Computed values

When Ti_Al in Al2As6Ga3Sc in P31m, No. 157 (sublattice concentration 1/6) is calculated with MACE-MPA-0 (machine-learned potential), the energy of substitution is 0.37 eV.

When Vac_Sn^{×} (next to 1 Ge and 3 Si) in ordered Sn0.5Ge0.25Si0.25 in P3m1, No. 156 ((0001) biaxial strain ε = -0.75%, 36-atom cell, relative to the pure elements) is calculated with DFT (PBE) (remark: doubtful), the defect formation enthalpy ΔHf is 1.45 eV.

When an AsClMg2(11-20) slab in R3m, No. 160 (slab thickness = 8.7 Å) is calculated with hybrid DFT (HSE06), the calculated electronic band gap is 1.62 eV.

When a GaInPSb(11-20) slab in R3m, No. 160 (slab thickness = 6.4 Å) is calculated with r²SCAN+SOC, the VBM depth below vacuum is 5.06 eV.

When Hf2S2SeTe in P-1, No. 2 is calculated with r²SCAN+D3(BJ), the average volume per atom is 25.5 Å3/atom.

We ran DFT (r2SCAN) on cesium lead iodide dibromide (CsPbIBr2) in P4/mmm, No. 123 and found that its ρ_calc is 4.624 g/cm3, its mean NN distance is 3.262 Å, its unit cell dimension a is 5.948 Å, its cell parameter along the c axis is 6.362 Å, its average bond length from Br to its 2 closest atoms is 2.974 Å and its average bond length from I to its 2 closest atoms is 3.181 Å.

When a TiSi2-type titanium digermanide(100) slab (slab thickness = 3.8 Å) is calculated with DFT (PBEsol), the vacuum work function is 4.07 eV.

When HfZrGa in Ima2 is calculated with TPSS (remark: doubtful: it includes the strain energy of another functional's geometry), the heat of formation is -0.48 eV per atom.

We ran HSE06@PBE on a (0001) surface slab of silicon nitride (Si3N4) (~7 Å thick, outermost N replaced by P) and found that its E_vac − E_CBM is 3.91 eV.

Experimentally, bulk Zr0.5Ti0.5O2 (alloy, Pbcn) has a band gap of 3.65 eV (diffuse reflectance at room temperature). When an ordered Zr0.5Ti0.5O2(001) slab in P2/c, No. 13 (slab thickness = 5.1 Å) is calculated with DFT (PBEsol), the calculated electronic band gap is 2.67 eV.

We ran DFT (PBEsol) on Fe3GeHf3Pb2 in P-6, No. 174 and found that its magnetic moment is 0.49 μB per atom.

We ran rSCAN on Au substituting for Mg (site 1 of 2) in Mg2TiGeO6 in R3 (1 in 8) and found that its total spin moment ms of the cell is 1 Bohr magnetons and its maximum site-projected spin moment is 0.524 Bohr magnetons.

We ran DFT-LDA on P_As (5-fold site) in As3HfSeZr in Cmm2, No. 35 (biaxially strained by +3% in the ordered crystal's own (110) plane, 1 out of 12) and found that its unit cell dimension a is 5.185 Å, its cell parameter along the b axis is 5.436 Å, its cell parameter along the c axis is 8.144 Å, its average bond length at the dopant site (5 nearest neighbors) is 2.801 Å and its per-atom volume change ΔV/V0 is -0.304 %.

As measured, the (110) surface of Mo (Im-3m) has a work function of 4.95 eV ((110) face). When a body-centered cubic molybdenum(110) slab (slab thickness = 6.6 Å) is calculated with DFT-LDA, the vacuum work function is 4.96 eV.

We ran DFT (PBEsol) on AlGaInN3 in Cm, No. 8 and found that its smallest interatomic separation is 1.884 Å.

When a freestanding sheet of MgO2Pb in P4mm, No. 99 (number of layers: 1) is calculated with HSE06@PBE, the calculated electronic band gap is 3.82 eV.